Crystal, Symmetry, System, Method, Remark, Result, expt.
ReCa2LiO6, C2/m, "neutral Re-on-Li antisite (Re_Li), 40-atom supercell", hybrid DFT (HSE06), -, calculated widest gap near the Fermi level 2.071 eV; calculated gap between filled and empty levels 0.218 eV, -
SrBPO5, P31, "Ge substituting for P, 1 in 9", DFT (r2SCAN), -, calculated widest gap near the Fermi level 5.851 eV; calculated gap between filled and empty levels 0.190 eV, -
In4Ga2PAs5, Pmm2, "neutral In vacancy (site 3 of 4), 24-atom cell", hybrid DFT (HSE06), -, calculated widest gap near the Fermi level 0.476 eV; calculated gap between filled and empty levels 0.000 eV, -
Ge3Si2, C2/c, "neutral Ge monovacancy (V_Ge) (site 3 of 3), 50-atom supercell", hybrid DFT (HSE06), -, calculated widest gap near the Fermi level 0.252 eV; calculated gap between filled and empty levels 0.000 eV, "Si0.4Ge0.6 (alloy, amorphous): optical gap 1.53 eV (film, hydrogenated (about 10 at.% H), E04 gap (absorption 10^4 cm-1), photothermal deflection spectroscopy)"
MgInF5, C2/c, -, DD-RSH-CAM, -, calculated widest gap near the Fermi level 11.73 eV; calculated gap between filled and empty levels 11.73 eV, -
PtHfS2Se2, P-3m1, "neutral Hf-on-Pt antisite (Hf_Pt), 24-atom supercell", hybrid DFT (HSE06), -, calculated widest gap near the Fermi level 0.981 eV; calculated gap between filled and empty levels 0.981 eV, -
hexagonal cesium tetrafluoroaluminate, P-62m, -, hybrid DFT (HSE06), -, calculated widest gap near the Fermi level 9.183 eV; calculated gap between filled and empty levels 9.183 eV, -
Cd4SiSe6, Cc, "Sb substitutional on Si (Sb_Si), substituted fraction x = 1/4", hybrid DFT (HSE06), -, calculated widest gap near the Fermi level 0.408 eV; calculated gap between filled and empty levels 0.000 eV, "undoped Cd4SiSe6 (monoclinic, Cc): band gap 1.95 eV"
alpha-molybdic oxide, Pnma, -, DSH, -, calculated widest gap near the Fermi level 4.121 eV; calculated gap between filled and empty levels 4.121 eV, band gap 2.9 eV (direct)
TaSr3LiO6, R-3c, "neutral Ta monovacancy (V_Ta), 44-atom supercell", AM05, -, calculated widest gap near the Fermi level 3.918 eV; calculated gap between filled and empty levels 0.000 eV, -
rubidium silver bismuth chloride, I4/m, "O substitutional on Cl (O_Cl) (4-fold site), substituted fraction x = 1/18", DFT (r2SCAN), doubtful, calculated widest gap near the Fermi level 2.394 eV, -
Li2In2STe3, C2, -, r2SCAN+D3(BJ), -, calculated widest gap near the Fermi level 1.894 eV; calculated gap between filled and empty levels 1.894 eV, -
Sn2PbS3, P-1, -, hybrid DFT (HSE06), -, calculated widest gap near the Fermi level 1.481 eV; calculated gap between filled and empty levels 1.481 eV, -
PNO, I212121, "Si substituting for P, 1 in 12", hybrid DFT (HSE06), -, calculated widest gap near the Fermi level 5.533 eV; calculated gap between filled and empty levels 1.368 eV; net spin moment of the cell 1 μB; largest spin moment on one atom 0.317 μB, -
Al3In3P5Sb, Cm, -, Hartree-Fock, -, calculated widest gap near the Fermi level 7.286 eV; calculated gap between filled and empty levels 7.286 eV, -
Be4FeSi, F-43m, "Mn substituting for Fe, 1 in 8", DFT (LDA), -, calculated widest gap near the Fermi level 0.777 eV; calculated gap between filled and empty levels 0.000 eV, -
Al2Ga3InP6, C2, "neutral P interstitial (P_i), 36-atom supercell", hybrid DFT (HSE06), doubtful, calculated widest gap near the Fermi level 0.673 eV, -
Al2PSb, R3m, "neutral Al monovacancy (V_Al) (next to 3 P and 1 Sb), 72-atom supercell", hybrid DFT (HSE06), doubtful, calculated widest gap near the Fermi level 0.597 eV; calculated gap between filled and empty levels 0.000 eV, -
potassium octahydrotriborate, P21/m, -, DFT (r2SCAN), -, calculated widest gap near the Fermi level 6.522 eV; calculated gap between filled and empty levels 6.522 eV, -
PbSnO3, C2/c, -, hybrid DFT (HSE06), -, calculated widest gap near the Fermi level 2.848 eV; calculated gap between filled and empty levels 2.848 eV, "PbSnO3 (Fd-3m): band gap 2.8 eV (powder, UV-vis diffuse reflectance)"
CuBS2, I-42d, -, DSH, -, calculated widest gap near the Fermi level 3.147 eV; calculated gap between filled and empty levels 3.147 eV, "optical gap 3.61 eV (at an unstated temperature, by diffuse reflectance, on a powder)"
CoSr2Ge2O7, P-421m, -, DD-r2SCANH, doubtful, calculated widest gap near the Fermi level 4.408 eV, -
GeSi3, Pm, "P substitutional on Ge (P_Ge) (next to 4 Si), substituted fraction x = 1/8", hybrid DFT (HSE06), -, calculated widest gap near the Fermi level 0.329 eV; calculated gap between filled and empty levels 0.000 eV, -
HfCuInSe3, Cmcm, -, DSH, -, calculated widest gap near the Fermi level 1.026 eV; calculated gap between filled and empty levels 1.026 eV, -